* LuTiSbO6 in P312, #149: vdW-DF2 (remark: doubtful) directionally averaged hole effective mass (harmonic mean) 2.555 m_0
* TiGeO4 in I-4m2, #119, (110) biaxial strain, ε = -2.4%: HISS (remark: without LO-TO splitting) highest Γ-point phonon frequency 812 1/cm
* Cu2ZnSiO4 in C2/m: HSEsol calculated band gap 2.61 eV
* elpasolite Cs2NaYF6: DFT-HSE06 density 4.321 g cm⁻³, average nearest-neighbor distance 2.405 Å, unit-cell parameter a 9.109 Å, average distance from the F site to its 2 nearest neighbors 2.277 Å [expt.: a = 9.057 Å (powder X-ray diffraction)]
* RbMgSbI6 in P312, at 4 GPa: BEEF-vdW cell volume per atom 38.7 A^3/atom
* intermetallic AgCuBi in I4mm, #107: DFT-PBEsol D(E) averaged from about 0.2 eV below to about 0.2 eV above E_F 0.286 states/eV per atom, mean carrier speed at the Fermi energy 10.78 10⁵ m/s
* IrPS in P213, #198: PBE0 calculated direct band gap 4.206 eV
* ordered Sn0.2Si0.4Ge0.4 in Cm, #8: TASK calculated band gap 0.81 eV
* C5N4 in R3c, #161: DFT-r2SCAN (remark: doubtful: it includes the strain energy of another functional's geometry) formation enthalpy 0.69 eV per atom
* ReB2 (rhenium boride) in R-3m, #166, (10-10) biaxial strain, ε = +1.6%: DFT-PBEsol cell volume per atom 9.0 A^3/atom [expt.: unstrained ReB2 (P63/mmc): volume = 9.08 Å³/atom (diffraction)]
* intermetallic Y3Ru2Ni in P4/mmm, #123, (110) biaxial strain, ε = -1%: DFT (LDA) cell volume per atom 18.0 A^3/atom
* Nb3HfCN3 in I4mm: DFT-PBEsol D(E) averaged from about 0.2 eV below to about 0.2 eV above E_F 0.451 states/eV per atom, arithmetic mean of the Voigt and Reuss shear moduli 167.9 GPa, VRH-averaged elastic modulus E 427.4 GPa, elastic stiffness coefficient c11 696.7 GPa, elastic stiffness coefficient c12 127.1 GPa, elastic stiffness coefficient c13 136.8 GPa